Computed values

With MEAM (force field), we obtain for NiCoMn2 (space group P4/mmm, tetragonal) (remark: doubtful: it relaxed to a cell whose proportions differ from the given one's by over 8%) a single-crystal elastic constant C11 of 110.0 GPa, a single-crystal elastic constant C12 of 225.7 GPa, a single-crystal elastic constant C13 of 156.1 GPa, a single-crystal elastic constant C33 of 216.2 GPa and a single-crystal elastic constant C44 of 88.76 GPa.
Calculations on SiC3 (space group P-4m2) with revPBE yield a compression modulus of 270 GPa.
With r²SCAN+D3(BJ), we obtain for BiAgOCl2 (space group Cmcm, orthorhombic) a lattice parameter along the a axis of 3.606 Å, a b of 13.41 Å, a lattice constant c of 8.643 Å, a mass density of 6.415 g cm⁻³, a mean nearest-neighbour (NN) spacing of 2.462 Å and a mean interlayer d-spacing of 6.707 Å.
With DFT (r2SCAN), we obtain for the (101) surface of rutile GeO2 (space group P42/mnm) (9.7 Å film) a VBM depth below vacuum of 7.67 eV.
With DFT-PBEsol, we obtain for the (001) surface of Na2LiNi3O6 (space group P-1) (18.6 Å film) a net magnetic moment μ of 0.25 μB/atom.
With PBE0@PBE, we obtain for Zr2HfSe6 (space group R-3, rhombohedral) a theoretical band-gap energy of 1.55 eV.
Calculations on the (11-20) facet of AlIn2PAs2 (space group P3m1, trigonal) (6.3-Å-thick slab) with revPBE yield a VBM depth below vacuum of 5.08 eV.
Calculations on a 2D sheet of MoWS2Se2 (space group Pm, monoclinic) (1-layer) with PBE+D3(BJ) yield an electron affinity (EA) of 3.77 eV.
Calculations on a neutral selenium-site vacancy in stannite CdCu2GeSe4 (space group I-42m, tetragonal) (32 atoms/cell) with DFT (r2SCAN) yield a theoretical largest energy gap near the Fermi level of 0.363 eV and a theoretical energy separation between the highest filled and lowest empty states of 0.363 eV. In experiments on undoped CdCu2GeSe4 (I-42m), the band gap is 1.14 eV (powder, external quantum efficiency edge).
Calculations on the (010) facet of MoVGe4 (space group P2_1/m, monoclinic) (5.2-Å-thick slab) with DFT-PBE yield an electron work function of 4.50 eV.
Calculations on a 2D sheet of Bi2Sb2S3Te3 with PW91 yield a VBM depth below vacuum of 5.57 eV.
With PBEsol+D3, we obtain for a 2D sheet of Mg3ICl5 (space group P31m, trigonal) (1-layer) (remark: doubtful) an electron affinity (EA) of 2.53 eV.
Calculations on Cd3MgS4 (space group P2_1/m, monoclinic) with DFT-PBEsol yield a V/N of 19.2 Å³/atom.
Calculations on a 2D sheet of SnSiS2TeSe with vdW-DF-C09 (remark: doubtful: it includes the strain energy of another functional's geometry) yield a ΔE_mix vs. isostructural 2D SnSiS2Se2 and 2D SnSiS2Te2 of -7.096 meV atom⁻¹.
With optB88-vdW, we obtain for the (110) facet of NiCoGeSi (space group P4mm, tetragonal) (8.9-Å-thick slab) (remark: doubtful: it includes the strain energy of another functional's geometry) a surface formation energy of 1.10 J m⁻².
Calculations on a sheet of MoSSe (space group P63mc) (1 layer) with optB88-vdW yield a theoretical smallest direct gap of 1.672 eV.
With DFT-PBEsol, we obtain for the (110) surface of B2 RhAl (space group Pm-3m) (8.5 Å film) an electronic DOS in a window of about ±0.2 eV centered on the Fermi energy of 0.425 states/eV per atom.
With DFT (r2SCAN), we obtain for the (0001) facet of hcp Ag (11.8-Å-thick slab) a surface formation energy of 0.88 J m⁻². Measurements on Ag (Fm-3m) find a mean surface energy of 1.14 J/m² (crystal-vapour).
With SevenNet-l3i5 (machine-learned potential), we obtain for Ru3Rh2Al5 (space group C2/m) a VRH shear modulus G of 72.81 GPa, a Young's modulus (Voigt–Reuss–Hill average) of 194.8 GPa and a νH of 0.338.
With DFT-PBEsol, we obtain for a 2D sheet of TiWTe2Se2 an electron work function of 4.94 eV.
Calculations on the (110) facet of modified-fluorite RuO2 (5.1-Å-thick slab) with DFT-PBEsol yield a mean nearest-neighbour (NN) spacing of 1.881 Å, a film thickness t from the outermost nuclear positions of 4.885 Å and a minimum nearest-neighbour distance of 1.848 Å.
With DFT (r2SCAN), we obtain for the (110) facet of B3 MgTe (4.6-Å-thick slab) a theoretical smallest direct gap of 3.505 eV. In the lab, bulk MgTe (F-43m) shows a band gap of 3.5 eV (quoted in the Experimental column of Table 1).
Calculations on scheelite-type YVO4 (space group I41/a) with DFT-PBE yield a largest normal-mode wavenumber at the simulation cell's Brillouin-zone center of 809.1 cm-1.
Calculations on the (0001) facet of trigonal Te (17.9-Å-thick slab) with DFT-PBE yield a surface formation energy of 0.41 J m⁻².
With PET-MAD-S 1.6+D3(BJ) (machine-learned potential), we obtain for a 2D sheet of BiSbSeTe2 (space group R3m, rhombohedral) (1-layer) a cleavage energy Ecl of 0.35 J m⁻².
Calculations on the (100) facet of TiZrO4 (space group I-4m2, tetragonal) (5.8-Å-thick slab) with DFT-PBEsol yield a surface formation energy of 0.80 J m⁻².
With DFT-PBE, we obtain for Pb4SiGe (space group P4/mmm) an electronic DOS in a window of about ±0.2 eV centered on the Fermi energy of 0.322 states/eV per atom.
Calculations on ScBiO3 (space group R3c, rhombohedral) with DFT-PBEsol yield a theoretical band-gap energy of 3.06 eV.
Calculations on the (11-20) facet of CuPt-ordered AlGaAs2 (4.0-Å-thick slab) with DFT-PBEsol yield a mean nearest-neighbour (NN) spacing of 2.405 Å, a film thickness t from the outermost nuclear positions of 2.511 Å and a minimum nearest-neighbour distance of 2.403 Å.
Calculations on γ-Si3N4 with PBE0 yield a theoretical band-gap energy of 5.43 eV. Measurements on it find a band gap of 4.85 eV (powder, soft X-ray emission and absorption).
Calculations on the (0001) facet of 4H-Cu (14.7-Å-thick slab) with MS2 (remark: doubtful: it includes the strain energy of another functional's geometry) yield a surface formation energy of 1.66 J m⁻². As measured, Cu (fcc, Fm-3m) has a mean surface energy of 1.75 J/m².
Calculations on the (110) facet of MgO (8.8-Å-thick slab) with HSE06@PBE yield a theoretical smallest direct gap of 3.748 eV. Experiment gives bulk MgO (magnesia, Fm-3m) a band gap of 7.8 eV.